First-principles data

According to r2SCAN+rVV10, trigonal Ga3AlSe3S (P3m1) (P = 4.5 GPa) has a V/N of 22 A^3/atom.

At the PET-MAD-S 1.6 (machine-learned potential) level, cubic rubidium mercury bromide (RbHgBr3) (Pm-3m) shows a V/N of 34 A^3/atom.

At the MS-B86bl level, monoclinic AsP (C2/m) (remark: doubtful: it relaxed to a cell whose proportions differ from the given one's by over 8%) shows a V/N of 20 A^3/atom.

According to PET-OMat-S (machine-learned potential), tetragonal RuCuAl3 intermetallic (I4mm) has a V/N of 14 A^3/atom.

At the SevenNet-l3i5 (machine-learned potential) level, MnGaGe (P4/nmm) (+2% biaxial strain in the (001) plane) shows a V/N of 16 A^3/atom.

At the HSE level, triclinic barium copper cadmium telluride (Ba2Cu2Cd2Te5) (P1) (P = 1 GPa) shows a V/N of 31 A^3/atom.

At the MACE-MPA-0 (machine-learned potential) level, tetragonal barium titanium niobium oxide (Ba2TiNbO6) (P4/mmm) shows a V/N of 14 A^3/atom.

At the PET-OMat-S (machine-learned potential) level, rhombohedral Ga7P2Bi2Sb3 (R3m) shows a V/N of 28 A^3/atom.

At the GGA-PBEsol level, Al4SnSiTe2 (I-4) shows a V/N of 28 A^3/atom.

At the MACE-MPA-0 (machine-learned potential) level, tetragonal barium zirconium oxide (Ba4Zr3O10) (I4/mmm) shows a V/N of 16 A^3/atom.

According to GGA-PBEsol, orthorhombic B3Al4As6Sb (Imm2) has a V/N of 19 A^3/atom.

According to r²SCAN, CsCl-type LaSb (Pm-3m) has a V/N of 31 A^3/atom. Measurements on LaSb (Fm-3m) find a volume of 34.17 Å³/atom (diffraction).